Calculated properties

Within HSE06+D3, monoclinic TlInCl6 (space group C2) (-3.6% (001) biaxial strain) is found to have a calculated bandgap energy of 3.89 eV.
monoclinic AgSnBi2Te4 (space group P2/m) (under 4 GPa) was studied in PBEsol, where its calculated bandgap energy equals 0.00 eV.
HfTiSb (space group P-62m) was studied in PBEsol+DMFT, where its calculated bandgap energy equals 0.00 eV.
tetragonal TaNb2Mn3 (space group I4/mmm) (I4/mmm site ordering, fraction of unlike pairs = 56%) was studied in r2SCAN, where its calculated bandgap energy equals 0.00 eV.
Within r2SCAN, tetragonal Lu2BiO2 (space group I4/mmm) is found to have a calculated bandgap energy of 0.00 eV. In experiments on it, the band gap is 0 eV (ThCr2Si2 type, a metal, no gap).
Within DSH, face-centered cubic argon is found to have a calculated bandgap energy of 14.73 eV. As measured, it has a band gap of 14.2 eV (fcc).
Within M06, beta-acetonitrile (MeCN) (+3% axial strain in the [010] direction) is found to have a calculated bandgap energy of 8.93 eV.
Within LDA, trigonal HfSi2C3 (space group P3m1) is found to have a calculated bandgap energy of 0.00 eV.
Within HSE06, cubic Mn7Ge (space group Fm-3m) is found to have a calculated bandgap energy of 0.00 eV.
cubic K2MnFeC6N6 (space group Fm-3m) was studied in PBEsol, where its calculated bandgap energy equals 0.00 eV.
Within PBEsol+U, EuAgAl3 (space group I4mm) is found to have a calculated bandgap energy of 0.00 eV.
Within rev-vdW-DF2, monoclinic Sn2TiSe3Te3 (space group Cm) is found to have a calculated bandgap energy of 0.00 eV.
chalcopyrite zinc germanium arsenide (space group I-42d) was studied in r2SCAN, where its calculated bandgap energy equals 0.58 eV. In the lab, it shows a band gap of 1.15 eV.
Within PBEsol+DMFT, MnCoPd2Ni8 (space group P-1) (+0.8% biaxial strain in the (001) plane) is found to have a calculated bandgap energy of 0.00 eV.
tetragonal Pd3NiAu2 (space group P4/mmm) was studied in PBEsol+SOC, where its calculated bandgap energy equals 0.00 eV.
Within HSE06, tetragonal Hg2Zn5S7 (space group I-4m2) (-1% (001) biaxial strain) is found to have a calculated bandgap energy of 1.72 eV.
Within r²SCAN0, tetragonal HgZnSeTe (space group P-4m2) is found to have a calculated bandgap energy of 1.53 eV.
Rb4AgI5 (space group Immm) (on the lattice of Rb4KI5) was studied in PBEsol, where its calculated bandgap energy equals 2.05 eV.
Within MN12-SX, orthorhombic InGa4P2As3 (space group Imm2) (-4.5% (001) biaxial strain) is found to have a calculated bandgap energy of 1.36 eV.
rhombohedral ZnCN2 (zinc cyanamide) (space group R-3m) (+2% axial strain in the [1-100] direction) was studied in MN12-SX, where its calculated bandgap energy equals 3.36 eV. When unstrained ZnCN2 (I-42d) is measured, the band gap is 4.32 eV (indirect gap).
Within HSE06, Sc2TeSe (space group R3m) (R3m order with 40% unlike pairs) is found to have a calculated bandgap energy of 0.00 eV.
Within r²SCAN-L, cubic HfRuRhIn (space group F-43m) is found to have a calculated bandgap energy of 0.00 eV.
monoclinic YAlCl6 (space group C2) (-2% (001) biaxial strain) was studied in HSE06+D3, where its calculated bandgap energy equals 6.00 eV.
Within MS-B86bl, tetragonal MgTl2Se4 (space group P-42m) is found to have a calculated bandgap energy of 0.56 eV.